Computed values

TiSiC2 in Cm, -0.8% biaxial strain in the (001) plane; HSEsol; calculated band gap 1.68 eV
GeP, 2D form; HSE06; calculated band gap 2.47 eV
layered Li2MnO3 in C2/m; HSE03; calculated band gap 3.92 eV [lab value: band gap = 2.17 eV (powder, diffuse reflectance)]
cubic Fe3Mn in Pm-3m, (001)-plane biaxial strain: +0.5%; PBE (remark: doubtful); calculated band gap 0.00 eV
tetragonal TiZrPb2O6 in P4/mmm; PBEsol+U; calculated band gap 2.16 eV
BiCl3, 2D form; PBEsol; calculated band gap 3.38 eV
orthorhombic MoWN2 in Pmm2, uniaxial strain ε = +0.75% along [100]; PBE; calculated band gap 0.00 eV
monoclinic Li2CO3 in C2/m; HSE06@PBE; calculated band gap 6.58 eV [lab value: Li2CO3 (C2/c): optical gap = 7.5 eV (roughly, between 7.1 and 7.6 eV by the onset's assumed shape, at 295 K, by reflection electron energy loss spectroscopy)]
ZrGeO4 in Cmmm; GW (G0W0@PBEsol); calculated band gap 2.93 eV
cubic double perovskite MoZnSr2O6, at a pressure of 2.5 GPa; TPSS; calculated band gap 2.16 eV [lab value: MoZnSr2O6 (I4/m) at ambient pressure: band gap = 2.7 eV (powder, diffuse reflectance)]
Mg2Zn3O5 in R3m; PBEsol; calculated band gap 1.24 eV [lab value: Zn0.6Mg0.4O (alloy, wurtzite, P63mc): optical gap = 4.35 eV (film, 298 K, approximate, excitonic absorption edge, barrier layers, optical transmittance)]
rhombohedral Sn3Si7 in R3m, (0001)-plane biaxial strain: -0.8%; LDA (remark: doubtful: the gap is so narrow that the bands may be crossed or inverted); calculated band gap 0.11 eV